Computed values

[AM05] olivine-type Al2BeO4: isotropic modulus of rigidity = 152 GPa, polycrystalline elastic modulus E = 371 GPa, isotropic Poisson's ratio = 0.221, c11 = 415 GPa, c12 = 119 GPa, c13 = 105 GPa; vs measured: shear modulus 160 GPa (single crystal, aggregate average of measured single-crystal elastic constants), Young's modulus 470 GPa (chrysoberyl, single crystal, approximate value), Poisson's ratio 0.3
[optB86b-vdW] FeO4V2 (Fd-3m): isotropic modulus of rigidity = 42.6 GPa, polycrystalline elastic modulus E = 119 GPa, isotropic Poisson's ratio = 0.396, c11 = 235 GPa, c12 = 169 GPa, c13 = 169 GPa
[RPBE] Cr3Si-type GeV3: isotropic modulus of rigidity = 48.7 GPa, polycrystalline elastic modulus E = 134 GPa, isotropic Poisson's ratio = 0.372, c11 = 240 GPa, c12 = 141 GPa, c13 = 141 GPa; vs measured: C11 286.6 GPa (A15, single crystal, 77 K), C12 104.2 GPa (single crystal, 300 K, ultrasonic pulse technique)
[BLYP] B6Ba (Pm-3m): isotropic modulus of rigidity = 124 GPa, polycrystalline elastic modulus E = 286 GPa, isotropic Poisson's ratio = 0.152, c11 = 357 GPa, c12 = 26.6 GPa, c13 = 26.6 GPa; vs measured: Young's modulus 385 GPa (298 K)
[HSE06] AlB2-type B2Sc: isotropic modulus of rigidity = 213 GPa, polycrystalline elastic modulus E = 472 GPa, isotropic Poisson's ratio = 0.109, c11 = 534 GPa, c12 = 48.2 GPa, c13 = 61.2 GPa; vs measured: Young's modulus 480 GPa (experiment quoted from Levchenko et al.)
[MS2] CoSb3 (Im-3): isotropic modulus of rigidity = 64.6 GPa, polycrystalline elastic modulus E = 157 GPa, isotropic Poisson's ratio = 0.219, c11 = 203 GPa, c12 = 38.1 GPa, c13 = 38.1 GPa; vs measured: shear modulus 61 GPa (skutterudite, 298 K, 99% dense), Young's modulus 148 GPa (ultrasound and nanoindentation), Poisson's ratio 0.22
[MS2] cubanite (CuFe2S3) (Pnma): isotropic modulus of rigidity = 23.3 GPa, polycrystalline elastic modulus E = 62.8 GPa, isotropic Poisson's ratio = 0.346, c11 = 109 GPa, c12 = 47.3 GPa, c13 = 48.9 GPa
[LAK] C16 Zr2Ni (I4/mcm): isotropic modulus of rigidity = 16.2 GPa, polycrystalline elastic modulus E = 46.2 GPa, isotropic Poisson's ratio = 0.431, c11 = 147 GPa, c12 = 135 GPa, c13 = 76.9 GPa; vs measured: C11 154.77 GPa (single crystal, 293 K), C12 128.2 GPa (single crystal, 293 K), C13 85.7 GPa (single crystal, 293 K); Zr2Ni (I4/mcm): Young's modulus 76.82 GPa (polycrystal, film, nanoindentation)